Computed values

Within HSE06@PBE, Al3P2As (P3m1) (-1.2% uniaxial strain along [0001]) is found to have a theoretical bandgap of 2.10 eV.
Within DFT-PBEsol, trigonal Ru2Rh3Co3 (P3m1, No. 156) (+1% biaxial strain in the (0001) plane) is found to have a theoretical bandgap of 0.00 eV.
hexagonal gallium(III) phosphide (+3.6% shear strain between [0001] and [11-20]) was studied in revPBE, where its theoretical bandgap equals 1.26 eV. As measured, GaP (P63mc) has a band gap of 2.19 eV (nanostructure, film, 10 K, photoluminescence excitation).
ScGa2AlN4 (Pm) (+2% uniaxial strain along [010]) was studied in GW (G₀W₀@PBE), where its theoretical bandgap equals 3.62 eV.
hexagonal Li8GeO6 (P63cm, No. 185) (+1% uniaxial strain along [1-100], other dimensions held) was studied in HSE06@PBE, where its theoretical bandgap equals 5.38 eV.
orthorhombic CaMgB8 (Pmn21, No. 31) (-0.5% biaxial strain in the (001) plane) was studied in DFT-PBE (remark: doubtful: the gap is so narrow that the bands may be crossed or inverted), where its theoretical bandgap equals 0.07 eV.
3C-silicon carbide was studied in GLLB-SC, where its theoretical bandgap equals 2.51 eV. Measurements on it find a band gap of 2.4 eV (3C, 300 K).
Within DFT-PBEsol, trigonal InBPSb (P3m1, No. 156) is found to have a theoretical bandgap of 0.00 eV.
A sheet of MoW3S2Se6 (+2% biaxial strain in its plane) was studied in HSE06@PBE, where its theoretical bandgap equals 1.91 eV.
VPt3SSe7 (P3m1) was studied in PBE+D3(BJ), where its theoretical bandgap equals 0.00 eV.
Li3Ag5O4 (C2/m) was studied in hybrid DFT (HSE06), where its theoretical bandgap equals 1.93 eV.
trigonal rubidium hexafluorostannate (P-3, No. 147) (+1.8% shear strain between [0001] and [1-100]) was studied in HSE06@PBE, where its theoretical bandgap equals 7.47 eV.
Within DFT-PBE, orthorhombic In2GaN2As (Imm2, No. 44) is found to have a theoretical bandgap of 0.00 eV.
tetragonal La2ScAlO6 (P4/mmm, No. 123) (at 3 GPa) was studied in DFT-PBE, where its theoretical bandgap equals 2.80 eV.
cubic Sr2TiSnO6 (Fm-3m, No. 225) was studied in hybrid DFT (HSE06), where its theoretical bandgap equals 4.80 eV.
tetragonal Li6O2ClBr (P4/mmm, No. 123) (+3.6% uniaxial strain along [001]) was studied in HSE06@PBE, where its theoretical bandgap equals 5.94 eV.